Calculated properties

the learned potential PET-MAD, at its own relaxed structure and not DFT's run on Hg3OCl (R3) finished: V (MLIP-relaxed) = 24.82 Å3/atom, formation energy (MLIP relaxation, no DFT) = -0.375 eV atom⁻¹, distance to the convex hull for the structure optimised solely with a machine-learnt potential = 96 meV per atom
r2SCAN+U run on PbFeO3 (P4mm, #99) finished: site magnetic moment (max.) = 3.75 μ_B, net magnetization = 0.10 T, magnitude of the spin polarisation of the Fermi-level density of states = 22 %, E(lowest non-FM order) − E(FM) = -15.1 meV per magnetic atom; vs experimental value: PbFeO3 (charge-ordered orthorhombic perovskite superstructure, Cmcm): ordered moment 3.8 μB (for Fe, 2 K, neutron powder diffraction)
r2SCAN meta-GGA run on Pb2SnTaSe2 (P-6m2, #187) finished: V/N = 26.3 Å3/atom
r2SCAN+U run on Hf2Mo2I5Cl9 (P1, #1) finished: V/N = 35.6 Å3/atom